Simulation summary

## tetragonal BaSnO2S (space group #123)
MACE-MPA-0 (machine-learned potential) results
lowest optical phonon frequency at Γ (imaginary shown as negative): -141.6 1/cm

## trigonal Cu2InGaO4 (space group #164), +2.4% uniaxial strain along [1-100]
DFT (PBEsol) results
lowest optical phonon frequency at Γ (imaginary shown as negative): 41.39 1/cm

## AgCuCl2 (space group P3m1), on the lattice of AgCuBr2
GFN1-xTB (tight binding) results
lowest optical phonon frequency at Γ (imaginary shown as negative): 54.33 1/cm

## SnPtS4 (space group P2/m), +1% biaxial strain in the (100) plane, other dimensions held
PBE+D3(BJ) results
lowest optical phonon frequency at Γ (imaginary shown as negative): 99.87 1/cm

## NbS2, atomically thin sheet
CHGNet 0.3.0 (machine-learned potential) results
lowest optical phonon frequency at Γ (imaginary shown as negative): 66.64 1/cm

## alpha-quartz GeO2 (space group #154)
DFT (PBE) results
lowest optical phonon frequency at Γ (imaginary shown as negative): 110.4 1/cm
relative permittivity ε_r (electronic contribution, averaged over directions): 3.125
direction-averaged n(0): 1.768
Δn (n_e − n_o): 0.031
observed: refractive index = 1.735 (quartz), size of the birefringence = 0.04 (hexagonal); GeO2 (P42/mnm): electronic permittivity = 4.1 (in the basal plane)

## NbMo (space group Cmmm), +0.75% shear strain between [010] and [100]
PET-OMAD-S (machine-learned potential) results
lowest optical phonon frequency at Γ (imaginary shown as negative): 176.2 1/cm

## PbZnSSe (space group P4/mmm)
PET-OMat-S (machine-learned potential) results
lowest optical phonon frequency at Γ (imaginary shown as negative): -151.4 1/cm

## rhombohedral AgAuCl2 (space group #166)
DFT (PBEsol) results
lowest optical phonon frequency at Γ (imaginary shown as negative): -110.7 1/cm

## tetragonal KMgBi (space group #129)
r2SCAN meta-GGA results
lowest optical phonon frequency at Γ (imaginary shown as negative): 57.94 1/cm

## tetragonal ordered Sn0.25Si0.75 (space group #115), +1.5% biaxial strain in the (001) plane
DFT-LDA results
lowest optical phonon frequency at Γ (imaginary shown as negative): 93.82 1/cm

## MgZn3O4 (space group P3m1), +2.4% biaxial strain in the (11-20) plane
r2SCAN meta-GGA results
lowest optical phonon frequency at Γ (imaginary shown as negative): 71.35 1/cm